Formula & Symmetry & System & Method & Remark & Calculated E$_g$ [eV] & experiment \\
\hline
Y$_4$In$_4$AlGaN$_{10}$ & P2/m & - & MS2 & - & 1.53 & - \\
ScAl3N4 & Cm & - & r2SCAN0 & - & 6.14 & - \\
TiMoN & Imma & (110)-oriented surface, 4.5 Å thick film & PBEsol & - & 0.00 & - \\
LiBC$_5$ & Amm2 & (010)-oriented surface, 15.3 Å thick film & RPBE & doubtful: so small a gap may close between the k-points & 0.04 & - \\
SnSSe & C2/m & - & HSE06@PBE & - & 1.38 & SnSSe (alloy, P-3m1): band gap = 1.59 eV (nanostructure, diffuse reflectance) \\
Ge3Sn2SiN8 & C2 & - & PBEsol & - & 1.29 & - \\
CsRbPtCl6 & F-43m & (110) surface, 3.7 Å film & HSE06@PBE & - & 3.71 & - \\
zinc-blende aluminum arsenide & F$\bar{4}$3m & (110)-oriented surface, 16.1 Å thick film & GLLB-SC & - & 2.07 & bulk AlAs (F-43m): band gap = 2.16 eV (298 K) \\
Na$_2$CdSnSe$_4$ & C2/m & (010)-oriented surface, 4.0 Å thick film & PBE0@PBE & - & 3.65 & - \\
AlCu & - & (110)-oriented slab, thickness of about 14 Å, with substitution of the outermost Al by Sn & LDA & - & 0.00 & - \\
hafnium orthosilicate & F$\bar{4}$3m & (110)-oriented surface, 8.8 Å thick film & HSE06 & - & 1.78 & bulk HfSiO4 (amorphous): band gap = 6.0 eV \\
MoVS$_4$ & Pmma & isolated sheet, 2-layer slab & r2SCAN & - & 0.00 & - \\
Ti2Nb2CN3 & I4/mmm & - & LDA & - & 0.00 & - \\
SnGe$_2$Si$_7$ & P1 & - & GFN1-xTB (tight binding) & - & 0.17 & - \\
sodium hydride & Fm$\bar{3}$m & (001)-oriented surface, 16.8 Å thick film & HSE06@PBE & - & 4.10 & - \\
cubic BZO & Pm$\bar{3}$m & - & PBE & - & 3.12 & band gap = 5.02 eV (powder, diffuse reflectance) \\
Al2PAs & R3m & (11-20) surface, 4.0 Å film & HSE06@PBE & - & 2.86 & - \\
karrooite (MgTi2O5) & Cmcm & - & LDA & - & 2.76 & band gap = 3.4 eV (pseudobrookite) \\
1T-NbS2 & P-3m1 & sheet, 1 layer & optB88-vdW & - & 0.00 & bulk NbS2 (phase not stated): band gap = 0 eV (a metal, no gap) \\
anatase-type zirconium dioxide & I4$_1$/amd & (100)-oriented surface, 8.1 Å thick film & AM05 & - & 3.64 & bulk ZrO2 (phase not stated): band gap = 5.68 eV \\
CoPt & - & (001) film, about 9 Å thick ({10-10} on the underlying hexagonal axes), with Fe for the outermost Pt & PW91 & - & 0.00 & - \\
CaF2 & Fm-3m & (111) surface, 15.6 Å film & PBEsol & - & 6.84 & bulk CaF2 (fluorite, Fm-3m): band gap = 12.2 eV (low temperature) \\
Ag$_2$CeYSe$_4$ & C2/m & (100)-oriented surface, 18.5 Å thick film & PBE0 & - & 3.07 & - \\
MgO & Fm-3m & (001) surface, 8.5 Å film & revPBE & - & 3.65 & bulk MgO (rock salt, Fm-3m): band gap = 7.7 eV \\
PbSnO2 & P4mm & sheet, 2 layers & HSE06@PBE & - & 2.06 & - \\
stannic oxide & P3$_1$21 & (0001)-oriented surface, 6.3 Å thick film & r2SCAN & - & 1.85 & bulk SnO2 (rutile, P42/mnm): band gap = 3.6 eV (direct, low temperature) \\
Sc3In2N5 & C2/m & (100) surface, 9.2 Å film & LDA & - & 0.00 & - \\
L10 CoNi & - & (110)-oriented surface, 8.6 Å thick film & LDA & - & 0.00 & - \\
LaCu2Ge2 & I4/mmm & - & r2SCAN+D3(BJ) & - & 0.00 & - \\
titania & Pnma & (001)-oriented surface, 4.5 Å thick film & TPSS & - & 2.35 & bulk TiO2 (phase not stated): band gap = 3.0 eV (bulk) \\
HfSiSe & P4/nmm & (100) surface, 5.3 Å film & r2SCAN & - & 0.00 & - \\
yttria & R$\bar{3}$c & - & PBE & - & 4.52 & Y2O3 (Ia-3): band gap = 5.6 eV (approximate) \\